Computed values

Formula	Symmetry	Method	Remark	Result	expt.
tetragonal AsBiMn2Ni2	I-42d	r2SCAN	-	maximum local magnetic moment 3.83 μ_B; net magnetization 0.95 T; abs(P(EF)) 58 %; energy change from FM to the most stable non-FM ordering 151 meV per magnetic atom	-
tetragonal FeS4Tl2V	P4222	r2SCAN	-	maximum local magnetic moment 3.02 μ_B; net magnetization 0.00 T; energy change from FM to the most stable non-FM ordering -3 meV per magnetic atom	-
cubic Cl6K2Mn	Fm-3m	PBE	-	maximum local magnetic moment 2.75 μ_B; net magnetization 0.00 T; energy change from FM to the most stable non-FM ordering -4 meV per magnetic atom	-
ZnMnSi2O6	C2/c	r²SCAN+U	-	maximum local magnetic moment 4.23 μ_B; net magnetization 0.00 T; energy change from FM to the most stable non-FM ordering -1 meV per magnetic atom	-
tetragonal HMn4NaTe4	I-4	r2SCAN	-	maximum local magnetic moment 3.92 μ_B; net magnetization 0.00 T; energy change from FM to the most stable non-FM ordering -179.7 meV per magnetic atom	-
rhombohedral AlFeO3	R32	r²SCAN+U	-	maximum local magnetic moment 3.92 μ_B; net magnetization 0.00 T; energy change from FM to the most stable non-FM ordering -107 meV per magnetic atom	AlFeO3 (orthorhombic, Pna21): saturation moment per atom 0.08 μB (powder, approximate, spontaneous magnetization per Fe)
Ni2FeTaO6	R3	r²SCAN+rVV10	-	maximum local magnetic moment 3.81 μ_B; net magnetization 0.00 T; energy change from FM to the most stable non-FM ordering -52 meV per magnetic atom	-
tetragonal AcMn4Sn2	P42/mnm	r2SCAN	-	maximum local magnetic moment 4.07 μ_B; net magnetization 0.00 T; abs(P(EF)) 0.0 %; energy change from FM to the most stable non-FM ordering -120.7 meV per magnetic atom	-
rhombohedral Cl9K3W2	R3	r²SCAN+U	-	maximum local magnetic moment 1.86 μ_B; net magnetization 0.18 T	-
tetragonal Mn2NRh2	I4/mmm	PBE	-	maximum local magnetic moment 2.47 μ_B; net magnetization 0.00 T; abs(P(EF)) 0.0 %; energy change from FM to the most stable non-FM ordering -139 meV per magnetic atom	-
thortveitite-type Mn2O7P2	-	r²SCAN+U	-	maximum local magnetic moment 4.26 μ_B; net magnetization 0.00 T; energy change from FM to the most stable non-FM ordering -2 meV per magnetic atom	-
Ni5Te2O12	R3	r²SCAN+U	-	maximum local magnetic moment 1.70 μ_B; net magnetization 0.00 T; energy change from FM to the most stable non-FM ordering -2 meV per magnetic atom	-
hexagonal B4EuIr6	P6/mmm	r2SCAN	-	maximum local magnetic moment 6.54 μ_B; net magnetization 0.00 T; abs(P(EF)) 0.0 %; energy change from FM to the most stable non-FM ordering -7 meV per magnetic atom	-
double perovskite CuO6Sr2Te	-	r2SCAN	-	maximum local magnetic moment 0.68 μ_B; net magnetization 0.00 T; energy change from FM to the most stable non-FM ordering -2 meV per magnetic atom	ordered moment 0.69 μB (for Cu, at 1.5 K, by neutron diffraction)
Ca2MnTeO6	P21/c	r²SCAN+U	-	maximum local magnetic moment 4.21 μ_B; net magnetization 0.00 T; energy change from FM to the most stable non-FM ordering -17 meV per magnetic atom	-
orthorhombic GeMnN2	Pna21	r2SCAN	-	maximum local magnetic moment 3.86 μ_B; net magnetization 0.00 T; energy change from FM to the most stable non-FM ordering -224.1 meV per magnetic atom	ordered moment 3.5 μB (for Mn, 298 K)
LiMnFeF6	R3	HSE06	-	maximum local magnetic moment 4.26 μ_B; net magnetization 0.00 T; energy change from FM to the most stable non-FM ordering -77 meV per magnetic atom	-
tetragonal BaCo2CsO6	P4/nmm	r2SCAN	-	maximum local magnetic moment 2.52 μ_B; net magnetization 0.67 T; abs(P(EF)) 77 %; energy change from FM to the most stable non-FM ordering 24 meV per magnetic atom	-
α-GeMn2O4	-	r2SCAN	-	maximum local magnetic moment 4.21 μ_B; net magnetization 0.00 T; energy change from FM to the most stable non-FM ordering -37 meV per magnetic atom	-
monoclinic ClCo2GaS3	Cm	r2SCAN	-	maximum local magnetic moment 2.27 μ_B; net magnetization 0.00 T; energy change from FM to the most stable non-FM ordering -108.1 meV per magnetic atom	-
tetragonal Al4Mn8Y	I-4m2	r2SCAN	-	maximum local magnetic moment 3.51 μ_B; net magnetization 0.00 T; abs(P(EF)) 0.0 %; energy change from FM to the most stable non-FM ordering -195 meV per magnetic atom	-
tetragonal GeLiRu	P4/nmm	r2SCAN	the magnetic order is undecided	maximum local magnetic moment 0.86 μ_B; net magnetization 0.19 T; abs(P(EF)) 36 %; energy change from FM to the most stable non-FM ordering 0.0 meV per magnetic atom	-
orthorhombic AcCaO6V2	Pmc21	r2SCAN	the magnetic order is undecided	maximum local magnetic moment 1.08 μ_B; net magnetization 0.00 T; abs(P(EF)) 0.0 %; energy change from FM to the most stable non-FM ordering -40 meV per magnetic atom	-
YTi2O4	Cmcm	r2SCAN	-	maximum local magnetic moment 0.22 μ_B; net magnetization 0.00 T; energy change from FM to the most stable non-FM ordering -26 meV per magnetic atom	-